Simulation summary

hybrid DFT (HSE06) gives lithium peroxide (LiO) in P42/mnm (biaxially strained by -3% in the (001) plane, cell otherwise fixed) a calculated minimum direct energy gap of 5.999 eV. When unstrained LiO (P63/mmc) is measured, the optical gap is 3.0 eV (powder, 295 K, UV/Vis diffuse reflectance).
PET-MAD-S 1.6+D3(BJ) (machine-learned potential) predicts that delafossite copper indium oxide in R-3m (-0.5% [0001] uniaxial strain) has a strain energy Es of 0.259 meV atom⁻¹ and a stress along the uniaxial loading direction (positive for tension) of -1.224 GPa.
optPBE-vdW predicts that FrCdI3 in Pm-3m has a DOS within ~0.4 eV of EF of 0.680 states/eV per atom, a modulus of rigidity (Hill average) of 9.86 GPa, a polycrystalline Young's modulus (Hill) of 25.43 GPa, an elastic stiffness c11 of 35.49 GPa, an elastic stiffness c12 of 12.55 GPa and an elastic stiffness c44 of 8.90 GPa.
HISS predicts that Cr3Si-type PtV3 (+1.5% [110] uniaxial strain) has a calculated Eg of 0.00 eV. Experimentally, unstrained PtV3 (Pm-3n) has a band gap of 0 eV (a metal, no gap).